{"compound": "GeSi11", "space_group": "Pmm2", "system": "[010] axis strained uniaxially by +3%", "method": "optB88-vdW", "volume [Å³ per atom]": 21.0}
{"compound": "AlRuLi2", "space_group": "F-43m", "method": "PBE", "volume [Å³ per atom]": 13.4}
{"compound": "ZnGaAlO4", "space_group": "R3m", "method": "PBEsol+U", "volume [Å³ per atom]": 10.4}
{"compound": "SiGe", "space_group": "P3m1", "system": "[1-100] axis strained uniaxially by +1%", "method": "PET-OMat-S+D3(BJ) (machine-learned potential)", "volume [Å³ per atom]": 21.4}
{"compound": "In3AlN3As", "space_group": "P3m1", "method": "PET-MAD-S 1.6 (machine-learned potential)", "volume [Å³ per atom]": 17.0}
{"compound": "AlLaO3", "space_group": "R-3", "method": "SevenNet-0 (machine-learned potential)", "volume [Å³ per atom]": 12.7, "measured": "AlLaO3 (Pm-3m): volume = 11.08 Å³/atom (diffraction)"}
{"compound": "HfSiS", "space_group": "P4/nmm", "system": "+2% equibiaxial strain in (001)", "method": "PBEsol", "volume [Å³ per atom]": 16.7, "measured": "unstrained HfSiS (P4/nmm): volume = 16.52 Å³/atom (diffraction)"}
{"compound": "Cd3SSe2", "space_group": "P-3m1", "method": "MACE-MPA-0 (machine-learned potential)", "volume [Å³ per atom]": 22.7}